{"compound": "trigonal GaCdInF₆", "space_group": "P312", "system": "+3.6% (0001) biaxial strain", "method": "GGA-PBEsol", "remark": "without LO-TO splitting", "top zone-centre optical mode [cm^-1]": 471}
{"compound": "orthorhombic WNb₅", "space_group": "Cmmm", "method": "revTPSS", "DOS near EF (about ±0.2 eV) [states/eV per atom]": 1.260}
{"compound": "tetragonal VTlCs₂Se₄", "space_group": "I4̄2m", "system": "at 2 gigapascals", "method": "HSE", "computed bandgap [eV]": 2.29}
{"compound": "tetragonal CuCaGe", "space_group": "P4/nmm", "method": "r²SCAN", "mass density [g/cc]": 4.905, "average distance from each atom to its closest neighbor [angstrom]": 2.671, "lattice constant a [angstrom]": 4.203, "unit-cell edge length c [angstrom]": 6.755, "average distance from the Cu site to its 12 nearest neighbors [angstrom]": 2.827}
{"compound": "monoclinic Zn₃PbSSe₃", "space_group": "Cm", "method": "GGA-PBEsol", "lowest optical-branch frequency at the BZ center (negative for an imaginary mode) [cm^-1]": 32.21, "⟨ε∞⟩": 8.609, "directionally averaged long-wavelength refractive index": 2.934}
{"compound": "rhombohedral Ni₃C", "space_group": "R3̄c", "system": "uniaxial [112̄0] strain of +2%", "method": "GGA-PBEsol", "DOS near EF (about ±0.2 eV) [states/eV per atom]": 0.648, "strain energy [meV per atom]": 1.890, "σ (uniaxial, tension positive) [GPa]": 3.260}
{"compound": "tetragonal MgZr₂ScN", "space_group": "P4/mmm", "system": "+2.4% (001) biaxial strain", "method": "r²SCAN", "remark": "without LO-TO splitting", "top zone-centre optical mode [cm^-1]": 536}
{"compound": "orthorhombic Cu₃Mg₅", "space_group": "Cmmm", "system": "in the unit cell of Mg₅Au₃", "method": "rev-vdW-DF2", "DOS near EF (about ±0.2 eV) [states/eV per atom]": 0.315}
{"compound": "orthorhombic MgAgSr₂", "space_group": "Amm2", "method": "r²SCAN", "DOS near EF (about ±0.2 eV) [states/eV per atom]": 0.721, "mean Fermi speed [10⁵ m/s]": 4.610, "directionally averaged bare plasma frequency [eV]": 3.906, "⟨ρλ⟩ (orientational average) [10⁻¹⁶ Ω m²]": 19.12}
{"compound": "orthorhombic ScY₂", "space_group": "Cmcm", "method": "r²SCAN", "e-ph coupling constant": 0.720, "conduction-electron mean free path at 300 K [nm]": 1.518}
{"compound": "orthorhombic TiAgCuFr₂Se₄", "space_group": "C222", "method": "GGA-PBEsol", "electron effective mass m* [m0]": 0.86}
{"compound": "Mn3Ga2Al", "space_group": "Cmmm", "method": "HSE", "remark": "doubtful", "bulk modulus B0 [GPa]": 65}
{"compound": "monoclinic CuY₃O₆", "space_group": "P2/m", "method": "r²SCAN", "electron effective mass m* [m0]": 1.52}
{"compound": "tetragonal TlPO₄", "space_group": "I4̄", "method": "WC", "average volume per atom [Å³/atom]": 16.2, "expt.": "TlPO4 (Cmcm): volume = 12.73 Å³/atom (diffraction)"}
{"compound": "hexagonal SnCdSr", "space_group": "P6₃mc", "method": "GGA-PBEsol", "formation enthalpy [eV per atom]": -0.58}
{"compound": "cubic Co₄NbSc", "space_group": "F4̄3m", "system": "+2% (110) biaxial strain", "method": "rMS-RPBEl", "computed bandgap [eV]": 0.00}
{"compound": "Nb6IrRh", "space_group": "Pm-3", "method": "GGA-PBEsol", "average volume per atom [Å³/atom]": 16.7}
{"compound": "tetragonal GaZn₂SrSi", "space_group": "I4mm", "system": "uniaxial [100] strain of +1.6%", "method": "r²SCAN", "unit-cell edge length c [angstrom]": 10.63, "mass density [g/cc]": 5.351, "average distance from each atom to its closest neighbor [angstrom]": 2.673, "shortest Ga nearest-neighbour distance [angstrom]": 2.482, "distance from gallium to the furthest atom in its first coordination sphere [angstrom]": 2.598, "avg. transverse strain εT [%]": -0.322}
{"compound": "Rb2AuAs", "space_group": "Cmcm", "method": "LDA", "hole effective mass mh* harmonically averaged over directions [m0]": 1.170, "Hill-averaged shear modulus GH [GPa]": 11.93, "VRH-averaged elastic modulus E [GPa]": 31.36, "Poisson's ratio νH in the Hill approximation": 0.314, "polycrystalline longitudinal elastic wave velocity vl [km s⁻¹]": 2.665}
{"compound": "Ni5Ag", "space_group": "P4/mmm", "method": "LDA", "magnetization M [μB per atom]": 0.45}
{"compound": "tetragonal CuNiTi₄", "space_group": "P4/mmm", "method": "GGA-PBEsol", "DOS near EF (about ±0.2 eV) [states/eV per atom]": 0.629, "Hill-averaged shear modulus GH [GPa]": 61.05, "VRH-averaged elastic modulus E [GPa]": 160.6, "c11 [GPa]": 232.5, "c12 [GPa]": 82.79, "c13 [GPa]": 125.0}
{"compound": "trigonal Se", "space_group": "P3₂21", "method": "HSE06+D3(BJ)", "computed lowest direct band-gap energy E_dir [eV]": 1.989, "expt.": "Se (β, P21/c): band gap = 1.74 eV"}
{"compound": "C1b RhMnSb", "method": "HSE03", "DOS near EF (about ±0.4 eV) [states/eV per atom]": 0.533, "electron spin polarization in an energy window around EF [%]": -1.83, "maximum spin magnetic moment on a single atom [Bohr magnetons]": 4.320}
{"compound": "orthorhombic AlCaSi", "space_group": "Cmcm", "method": "HLE17", "DOS near EF (about ±0.2 eV) [states/eV per atom]": 0.430}
{"compound": "TaW3", "space_group": "Immm", "system": "+2% biaxial strain in the (001) plane, other dimensions held", "method": "HISS", "DOS near EF (about ±0.2 eV) [states/eV per atom]": 0.294, "mean Fermi speed [10⁵ m/s]": 7.741, "strain energy [meV per atom]": 27.59, "direction-averaged in-plane stress σip (positive for tension) [GPa]": 12.98}
{"compound": "HfPd2Cu", "space_group": "P4/mmm", "method": "GGA-PBEsol", "formation enthalpy [eV per atom]": -0.51}
{"compound": "tetragonal SnZn₂Sc₃", "space_group": "P4/mmm", "method": "r²SCAN+SOC", "formation enthalpy [eV per atom]": -0.48}
{"compound": "orthorhombic Ga₅N₄Sb", "space_group": "Imm2", "method": "HSE", "formation enthalpy [eV per atom]": -0.21}
{"compound": "trigonal Y₂Cs₂S₃Te", "space_group": "P3m1", "system": "-1.5% (0001) biaxial strain", "method": "r²SCAN", "total (electronic + ionic) dielectric constant": 11.7}
{"compound": "tetragonal V₂ScLuO₈", "space_group": "I4̄", "method": "PET-OMat-S (machine-learned potential)", "transverse wave speed cT in a polycrystalline solid [km s⁻¹]": 2.952, "Debye temperature (elastic) [K]": 441.9}
{"compound": "MgZnK2F6", "space_group": "Fm-3m", "system": "on the lattice of MgZnTl2F6", "method": "DD-PBE0", "computed lowest direct band-gap energy E_dir [eV]": 11.48}
{"compound": "tetragonal Sn₂MoNb₅", "space_group": "P4̄m2", "method": "r²SCAN", "average volume per atom [Å³/atom]": 18.2}